Simulation summary

HgGaAlO4 (space group Imma, orthorhombic)
functional: r2SCAN
formation energy per atom: -1.97 eV atom⁻¹

CoRh2O4 (space group Fd-3m, cubic)
functional: r2SCAN
net magnetization: 0.00 μB per atom

cubic BAs (space group F-43m, cubic)
functional: HSE06
average volume per atom: 13.6 Å³ per atom
measured: volume = 13.63 Å³/atom (diffraction)

LiScTeSe (space group P3m1, trigonal), (0001) face
functional: r2SCAN+rVV10
remark: may be polar
surface formation energy: 0.45 J/m2

gamma-CuI (space group F-43m, cubic)
functional: HSE06
calculated E_g: 2.67 eV
measured: band gap = 3.12 eV

Zr3Ni6Al2 (space group Im-3m, cubic), P interstitial
functional: r2SCAN
binding energy of an extra phosphorus atom to the host lattice: 3.20 eV
effective volume of one added phosphorus atom: 13.1 Å³
M_tot(host cell + one P atom) − M_tot(host cell): 0.00 Bohr magnetons

BaAs2O6 (space group C2/c, monoclinic)
functional: r2SCAN+rVV10
bulk modulus K: 75 GPa

Cu2HgAlS4 (space group I-42m)
functional: r2SCAN+rVV10
area fraction of {001} facets in the Wulff shape: 9.7 %

wurtz-stannite Ag2HgGeS4 (space group Pmn2_1, orthorhombic), elements: metals
functional: r2SCAN
lowest antisite pair formation energy: 0.16 eV

Ta2Tc (space group I4/mmm, tetragonal)
functional: r2SCAN
modulus of rigidity (G): 126 GPa
Young's modulus of elasticity: 324 GPa

Mg3Ga2Se6 (space group R3, rhombohedral)
functional: r2SCAN
crystal density: 3.90 g/cm^3
decomposition energy ΔE_d (compound minus competing phases): 44 meV/atom
E_coh per atom: 3.45 eV atom⁻¹

PrGeBi (space group Cmcm)
functional: r2SCAN+rVV10
average energy of a set of vacancies: 1.40 eV

Sc3Zr2 (space group C2/m, monoclinic)
functional: r2SCAN
remark: the magnetic order is undecided
site magnetic moment (max.): 0.33 Bohr magnetons
saturation magnetization: 0.13 T
unsigned degree of spin polarisation at E_F: 2 %
FM stabilisation energy against the most favourable competing order: 1 meV per magnetic atom

Ba6Ru3O14 (space group P3), (01-11) surface
functional: r2SCAN
surface formation energy: 0.41 J/m2

stannite CuZn2InS4 (space group I-42m)
functional: r2SCAN+rVV10
net magnetization: 0.00 μB per atom

cubic perovskite LaAlO3
functional: r2SCAN
calculated E_g: 4.02 eV
measured: LaAlO3 (R-3c): band gap = 5.6 eV (single crystal, optical measurement)